Simulation summary

| Crystal | Space group | Case | Theory | Remark | Computed energy band gap [eV] | measured |
|---|---|---|---|---|---|---|
| Hf2ZrCN2 | C2/m | C2/m order | r2SCAN meta-GGA | - | 0.00 | - |
| monoclinic Bi4Se3Te3 | Pm, no. 6 | - | HSE06 hybrid DFT | - | 1.13 | - |
| tetragonal AlScN2 | P4/mmm, no. 123 | at 3 GPa | GW (G0W0 from PBE) | - | 1.73 | - |
| Ga4Te2SeS | Cm | - | HSE06@PBE | - | 1.06 | - |
| pyrochlore Mn2Y2O7 | - | - | PBE+U | - | 1.22 | - |
| TiPdS4 | P2/m | - | rVV10 | - | 0.00 | - |
| double perovskite IrCaBa2O6 | - | +2.4% strain applied along the [001] axis | DFT (PBEsol) | not the ground state | 0.00 | - |
| tetragonal NbCs3O8 | I-42m, no. 121 | - | DFT (PBE) | - | 2.85 | - |
| WMoS2Se2 | Pm | -4.5% biaxial strain in the (001) plane, other dimensions held | revPBE | - | 0.78 | WMoS2Se2 (alloy, P63/mmc): optical gap = 1.74 eV (nanostructure, UV-Vis absorbance) |
| monoclinic Ni4LaCsAs4 | C2/m, no. 12 | - | DFT (PBEsol) | - | 0.00 | - |
| cubic perovskite CsCaF3 | Pm-3m | +2% biaxial strain in the (001) plane | PBE0@PBE | - | 10.01 | - |
| cubic AgKGeF6 | F-43m, no. 216 | - | DFT (PBE) | - | 2.22 | - |
| orthorhombic SnCs2Br3I3 | Fmm2, no. 42 | +3% [001]/[010] shear strain | HSE06@PBE | - | 1.08 | unstrained SnCs2Br3I3 (cubic, Fm-3m): band gap = 1.43 eV |
| Sr2GeSi2O8 | P4bm | - | PBEsol+U | - | 3.25 | - |
| trigonal PbCdSeTe | P3m1, no. 156 | - | DFT (PBEsol) | - | 0.60 | - |
| MoWS4 | - | two-dimensional crystal, +1% in-plane biaxial strain | DFT (PBE) | - | 1.49 | - |
| coesite (SiO2) | C2/c | - | r2SCAN meta-GGA | - | 6.52 | SiO2 (amorphous, fused silica): band gap = 9.0 eV (298 K) |
| orthorhombic Ta3ZrSi2 | Pmc21, no. 26 | - | optB88-vdW | - | 0.00 | - |
| B1 RbBr | - | -1% strain applied along the [001] axis | HSE06@PBE | - | 5.46 | unstrained RbBr (Fm-3m): band gap = 7.7 eV (single crystal) |
| monoclinic Ti3HfO8 | Cm, no. 8 | biaxially strained by -0.5% in the (100) plane | DFT (PBEsol) | - | 2.78 | - |
| tetragonal HfRu2PbO6 | P4/mmm, no. 123 | - | HSEsol | - | 0.00 | - |
| CaC2-type BaO2 | - | - | DFT (PBEsol) | - | 2.01 | - |
| orthorhombic B2AlN3 | Imm2, no. 44 | - | GW (G0W0 from PBE) | - | 4.52 | - |
| orthorhombic MnRuO4 | Pmmm, no. 47 | - | r2SCAN meta-GGA | - | 0.00 | - |
| cubic IrLiCs2C6N6 | Fm-3m, no. 225 | biaxially strained by +2.4% in the (001) plane | DFT (PBEsol) | - | 5.28 | - |
| WSSe | P-6m2 | at 4.5 GPa | r²SCAN+rVV10+SOC | - | 0.51 | WSSe (P3m1): optical gap = 1.9 eV (film, 1 layer, 0 K, photoluminescence) |
| hexagonal AlGaMn4C2 | P-6m2, no. 187 | - | DFT (PBEsol) | - | 0.00 | - |
| Ba3PbHf2O9 | P4/mmm | - | HSE06@PBE | - | 2.07 | - |
| Cu2ZnSnSe4 | I-42m | +1.6% biaxial strain in the (001) plane | HSE06 hybrid DFT | - | 0.49 | unstrained Cu2ZnSnSe4 (I-4): band gap = 1.0 eV (direct) |
| trigonal ZnCdMg2O4 | P3m1, no. 156 | +6.75% [1-100]/[0001] shear strain | DFT (PBE) | - | 1.01 | - |
| fluorite HfO2 | - | - | HSE06 hybrid DFT | - | 5.48 | HfO2 (phase not stated): band gap = 6.0 eV |
| orthorhombic Nb2HfPb3O9 | Cmmm, no. 65 | biaxially strained by +2.4% in the (001) plane | r2SCAN meta-GGA | - | 0.00 | - |